DFT results

monoclinic Si4C3Ge (space group Cm, #8), +2% strain along the [001] axis, no transverse cell relaxation / DFT (PBEsol) / average nearest-neighbor distance: 1.958 angstrom / minimum first-shell coordination distance d_min of Si: 1.877 angstrom / distance from Si to its farthest first-shell neighbor: 2.053 angstrom
cubic Ca2OsH6 (space group Fm-3m, #225) / WC / computed Eg (direct): 2.656 eV
Sr3Hf2NbO9 (space group P-3m1) / SevenNet-0 (machine-learned potential) / K0: 157 GPa
rock-salt RbBr (space group Fm-3m, #225) / HSE06+D4 / computed Eg (direct): 5.330 eV [experiment: optical gap = 6.6 eV (lowest absorption peak)]
rhombohedral Hf2BO (space group R-3m, #166), using the Hf2CO cell parameters / DFT (PBEsol) / D(E) averaged from about 0.2 eV below to about 0.2 eV above EF: 0.293 states/eV per atom / mean Fermi velocity ⟨vF⟩: 6.748 10⁵ m/s
tetragonal GaAgTe2 (space group P-421m, #113) / DFT (PBE) / cell volume per atom: 27 Å³ per atom [experiment: GaAgTe2 (I-42d): volume = 29.51 Å³/atom (diffraction)]
InPS4 (space group I-4) / PET-OMAD-S (machine-learned potential) / cell volume per atom: 24 Å³ per atom [experiment: volume = 23.87 Å³/atom (diffraction)]
rhombohedral W2Rh2C (space group R-3m, #166), (0001) biaxial strain, ε = -2.25% / PET-OMAD-S (machine-learned potential) / cell volume per atom: 12 Å³ per atom
tetragonal SiO2 (space group I-4, #82) / r²SCAN+D3(BJ) / average electron effective mass: 0.57 m₀ [experiment: SiO2 (amorphous): electron mass = 0.5 m_e (film, tunnelling effective mass, thermally grown thin oxide, Fowler-Nordheim tunnelling)]
KInH2O2 (space group Amm2) / WC / mh* (harmonic average over directions): 0.376 m₀
monoclinic ordered Ba0.5Ca0.5GaBi (space group P2/m, #10) / DFT (PBEsol) / cell volume per atom: 30 Å³ per atom
ScNbO4 (space group P-4m2) / r2SCAN meta-GGA (remark: doubtful) / average electron effective mass: 0.68 m₀
ordered PbS0.5Se0.5, 2D sheet, in-plane εxx = εyy = -0.75% / PBE0@PBE (remark: doubtful) / E_vac − E_VBM: 4.8 eV
orthorhombic ordered Si0.5Ge0.5 (space group Imm2, #44) / Tersoff (force field) / elastic Debye temperature θD: 449.7 K
orthorhombic GdWC4 (space group Pbam, #55) / PBE+U / heat of formation: 0.4 eV atom⁻¹
rock-salt PbTe / PW91 / cell volume per atom: 35 Å³ per atom [experiment: volume = 33.61 Å³/atom (298 K, diffraction)]
rhombohedral RuCo3Si4 (space group R3, #146), +2% biaxial (0001) strain at constant perpendicular cell length / r²SCAN+rVV10 / magnetization M: 0.3 μB/atom
trigonal VRuSi (space group P31m, #157) / PET-OMat-S (machine-learned potential) (remark: doubtful) / K0: 205 GPa
tetragonal ordered Cd0.5Zn0.5Te (space group P-4m2, #115), (110) biaxial strain, ε = +2.4% / PBE+D3(BJ) / cell volume per atom: 32 Å³ per atom
cubic CaNdZnTaO6 (space group F-43m, #216) / SevenNet-l3i5 (machine-learned potential) / softest optical mode frequency at q = 0 (negative if unstable): -257.2 1/cm
trigonal In2Al4PAs5 (space group P3m1, #156) / WC / D(E) averaged from about 0.4 eV below to about 0.4 eV above EF: 0.303 states/eV per atom
PbTi2VO7 (space group P21/m) / PBE+U / heat of formation: -2.9 eV atom⁻¹
orthorhombic Fe2Co3Ni3 (space group Pmmm, #47) / PW91 / computed energy band gap: 0.0 eV
tetragonal Na2Ga (space group I4/mcm, #140), using the Na2Au cell parameters / r2SCAN meta-GGA / computed energy band gap: 0.0 eV
orthorhombic Li2MnNbO4 (space group Imma, #74), (010) biaxial strain, ε = +1.5% / DFT (PBE) / D(E) averaged from about 0.4 eV below to about 0.4 eV above EF: 0.199 states/eV per atom / spin polarisation near the Fermi level: -40.02 % / largest local spin magnetic moment μ_spin: 3.968 μ_B / strain-induced change in total energy: 2.604 meV atom⁻¹ / mean in-plane stress (negative in compression): 2.756 GPa
CsNiCl3 (space group P63/mmc) / vdW-DF-cx / magnetization M: 0.4 μB/atom
MoO2, sheet / DFT (PBEsol) / E_vac − E_VBM: 6.6 eV
tetragonal ordered SrZr0.5Hf0.5O3 (space group I4/m, #87) / DFT (PBEsol) / average electron effective mass: 0.66 m₀
tetragonal KScTi2O6 (space group P4/mmm, #123) / MACE-MPA-0 (machine-learned potential) / softest optical mode frequency at q = 0 (negative if unstable): -269.4 1/cm
orthorhombic TiVO4 (space group Cmmm, #65) / PET-OMat-S (machine-learned potential) / cell volume per atom: 11 Å³ per atom
trigonal TaWS2Se2 (space group P3m1, #156), (0001) biaxial strain, ε = -1.5% / r²SCAN+rVV10 / strain-induced change in total energy: 7.554 meV atom⁻¹ / mean in-plane stress (negative in compression): -4.053 GPa
BCT-ZnO, uniaxially strained by -1.5% along [100] / PET-OMat-S (machine-learned potential) / softest optical mode frequency at q = 0 (negative if unstable): 52.22 1/cm